DFT results

According to DFT (PBEsol), V2CrMoPt8 (space group Fmmm) (remark: not the ground state) has a mean atomic volume of 14.3 Å³ per atom. At the PET-MAD-S 1.6 (machine-learned potential) level, ordered AlP0.5As0.5 (space group P3m1) (pressurized to 1 GPa) shows a mean atomic volume of 21.5 Å³ per atom. At the r²SCAN+rVV10 level, Na2NiSnTe4 (space group I-4) shows a mean atomic volume of 30.2 Å³ per atom. At the PET-MAD-S 1.6 (machine-learned potential) level, rock-salt MgSe (space group Fm-3m) shows a mean atomic volume of 20.5 Å³ per atom. According to SOGGA, W3Ta (space group R-3m) has a mean atomic volume of 16.0 Å³ per atom. At the r2SCAN meta-GGA level, Mn2Co3Al (space group Cmmm) (+2.25% isotropic strain within the (100) plane) shows a mean atomic volume of 11.8 Å³ per atom. At the BLYP level, YPt2NiB (space group P4/mmm) shows a mean atomic volume of 16.1 Å³ per atom. At the DFT (PBEsol) level, AgBi3O6 (space group P2/m) shows a mean atomic volume of 15.1 Å³ per atom. According to r2SCAN meta-GGA, AuGaI4 (space group I-4) has a mean atomic volume of 39.7 Å³ per atom. At the DFT (PBEsol) level, chalcopyrite AgGaS2 (space group I-42d) (+3% isotropic strain within the (110) plane) shows a mean atomic volume of 21.7 Å³ per atom. In the lab, unstrained AgGaS2 (I-42d) shows a volume of 21.15 Å³/atom (diffraction). According to r2SCAN meta-GGA, MgRh5 (space group R32) (pressurized to 6 GPa) has a mean atomic volume of 13.7 Å³ per atom. According to AM05, trirutile-type MgBi2O6 (uniaxial strain ε = +2% along [001]) has a mean atomic volume of 13.0 Å³ per atom. According to DFT (PBEsol), BaSrAlGa3O8 (space group P3) has a mean atomic volume of 14.2 Å³ per atom. According to LC-ωPBE, Pb3Sn2S2Se3 (space group R3m) has a mean atomic volume of 27.7 Å³ per atom. At the DFT (PBEsol) level, CsAgHfF6 (space group P312) shows a mean atomic volume of 21.7 Å³ per atom. According to OFR2, Ti2Co (space group I4/mmm) has a mean atomic volume of 14.0 Å³ per atom. In experiments on Ti2Co (Fd-3m), the volume is 12.70 Å³/atom (diffraction). According to HSE06 hybrid DFT, WInO4 (space group Cmmm) (+2% isotropic strain within the (001) plane) has a mean atomic volume of 12.2 Å³ per atom. At the HSE06 hybrid DFT level, AuNiSn4 (space group P4/mmm) shows a mean atomic volume of 22.6 Å³ per atom. According to rVV10, Au4H4SeS3 (space group Cm) (-2.4% isotropic strain within the (100) plane) has a mean atomic volume of 19.2 Å³ per atom. At the mBEEF level, chalcopyrite ZnSiN2 (pressurized to 15 GPa) shows a mean atomic volume of 9.6 Å³ per atom. According to PET-MAD-S 1.6 (machine-learned potential), NaAlPoTe (space group Ima2) has a mean atomic volume of 30.7 Å³ per atom. At the HSE06 hybrid DFT level, La2EuCaMg2 (space group I4/mmm) shows a mean atomic volume of 36.4 Å³ per atom. According to DFT (PBEsol), NbCoNiAl (space group F-43m) (pressurized to 3 GPa) has a mean atomic volume of 12.7 Å³ per atom. At the SCAN level, SrMg2Bi2 (space group I4/mmm) shows a mean atomic volume of 30.6 Å³ per atom. At the PBE0+SOC level, Ba2AgAuO4 (space group C2/m) shows a mean atomic volume of 17.9 Å³ per atom. According to PET-MAD-S 1.6 (machine-learned potential), W2AlC (space group P63/mmc) has a mean atomic volume of 13.2 Å³ per atom. According to HSE06 hybrid DFT, Sr2CuO4 (space group I4/mmm) (pressurized to 8 GPa) has a mean atomic volume of 12.2 Å³ per atom. At the r2SCAN meta-GGA level, wurtzite ZnS (+1% isotropic strain within the (10-10) plane) shows a mean atomic volume of 19.8 Å³ per atom. In the lab, unstrained ZnS (P63mc) shows a volume of 19.81 Å³/atom (diffraction). At the DFT (PBEsol) level, LaPtSb (space group F-43m) shows a mean atomic volume of 25.8 Å³ per atom. According to LAK, KNa2AsO4 (space group I-42m) has a mean atomic volume of 14.8 Å³ per atom. At the DFT-LDA level, SrMg5N2Sb2 (space group I4/mmm) shows a mean atomic volume of 17.5 Å³ per atom. At the r²SCAN+D3(BJ) level, Ca4AsSbO (space group I4mm) (+0.8% isotropic strain within the (100) plane) shows a mean atomic volume of 24.1 Å³ per atom.